Calculated properties

SevenNet-l3i5 (machine-learned potential) run on zincblende Si0.5Ge0.5 finished: cell volume per atom = 22 Å³/atom
PBE run on TiTa5Ru6 in P2/m, -1% biaxial strain in the (010) plane finished: cell volume per atom = 16 Å³/atom
PBEsol run on NbYSe4 in #115 finished: cell volume per atom = 24 Å³/atom
bond-order (force field) run on Cd6Se5Te in #146, -1% uniaxial strain along [0001] finished: cell volume per atom = 28 Å³/atom
GFN1-xTB (tight binding) run on Al2In5P2As5 in #160 finished: cell volume per atom = 25 Å³/atom
PBEsol run on Ba2F2ClI in #99, +1% uniaxial strain along [110] finished: cell volume per atom = 26 Å³/atom
SevenNet-0 (machine-learned potential) run on GaAlTe3 in C2/m finished: cell volume per atom = 30 Å³/atom
WC run on PdZnMg2 in #225 finished: cell volume per atom = 16 Å³/atom
r2SCAN run on GaInNSb in #160 finished: cell volume per atom = 22 Å³/atom
PBE run on HgPbSe2 in #166 finished: cell volume per atom = 27 Å³/atom
optB88-vdW run on HgSnAsBi in #160, at 2 GPa finished: cell volume per atom = 33 Å³/atom
SevenNet-l3i5 (machine-learned potential) run on In2O2Te in #139 finished: cell volume per atom = 17 Å³/atom
PET-OMAD-S+D3(BJ) (machine-learned potential) run on AlGaAg2O4 in #12, at 10 GPa finished: cell volume per atom = 10 Å³/atom
Tersoff (force field) run on alpha-quartz SiO2 in P3221, +3% biaxial strain in the (0001) plane finished: cell volume per atom = 14 Å³/atom [experiment: unstrained SiO2 (P3221): volume = 12.54 Å³/atom (diffraction)]
GFN1-xTB (tight binding) run on Mo2W2Se7Te in #156, +2% biaxial strain in the (0001) plane finished: cell volume per atom = 20 Å³/atom
PBE run on SnCdO3 in #155, +1% biaxial strain in the (11-20) plane finished: cell volume per atom = 14 Å³/atom
CHGNet 0.3.0+D3(BJ) (machine-learned potential) run on Sc2H3P3O9 in P63/m, -0.75% biaxial strain in the (0001) plane finished: cell volume per atom = 13 Å³/atom [experiment: unstrained Sc2H3P3O9 (P63/m): volume = 13.52 Å³/atom (293 K, diffraction)]
MACE-MPA-0 (machine-learned potential) run on Ti2LaNaO6 in #25, at 5 GPa finished: cell volume per atom = 12 Å³/atom
SevenNet-l3i5 (machine-learned potential) run on MoW2GeSi5 in #8, -1% uniaxial strain along [010] finished: cell volume per atom = 14 Å³/atom
LDA run on InCo2ZrSc in #65, at 5 GPa finished: cell volume per atom = 15 Å³/atom
PBEsol run on B2 RhAl in Pm-3m finished: cell volume per atom = 13 Å³/atom
PBE run on ordered In0.5Al0.5Sb in #115, -0.75% biaxial strain in the (001) plane finished: cell volume per atom = 33 Å³/atom
rSCAN run on ordered AlP0.75As0.25 in #121, +0.5% biaxial strain in the (001) plane finished: cell volume per atom = 21 Å³/atom
PBEsol run on SnTe in Pm-3m finished: cell volume per atom = 28 Å³/atom [experiment: SnTe (Fm-3m): volume = 31.11 Å³/atom (diffraction)]
PBE run on WGeSi2O8 in #12, +1% uniaxial strain along [010] finished: cell volume per atom = 10 Å³/atom
PBE+D3(BJ) run on Al4Te3 in #166 finished: cell volume per atom = 24 Å³/atom
PBEsol run on Sc2MgO4 in #139 finished: cell volume per atom = 11 Å³/atom
PBEsol run on Fe in #225 (remark: doubtful) finished: cell volume per atom = 10 Å³/atom [experiment: Fe (Im-3m): volume = 11.64 Å³/atom (10 K, diffraction)]
PW91 run on wurtzite GaAs in P63mc, +0.75% uniaxial strain along [0001] finished: cell volume per atom = 24 Å³/atom [experiment: unstrained GaAs (F-43m): volume = 22.59 Å³/atom (diffraction)]
bond-order (force field) run on ordered CdSe0.5Te0.5 in #115 finished: cell volume per atom = 31 Å³/atom
CHGNet 0.3.0 (machine-learned potential) run on ordered Ge1.5Si1.5N4 in #9 finished: cell volume per atom = 12 Å³/atom
RPBE run on AlN in F-43m, +1% uniaxial strain along [001] finished: cell volume per atom = 11 Å³/atom [experiment: unstrained AlN (P63mc): volume = 10.43 Å³/atom (diffraction)]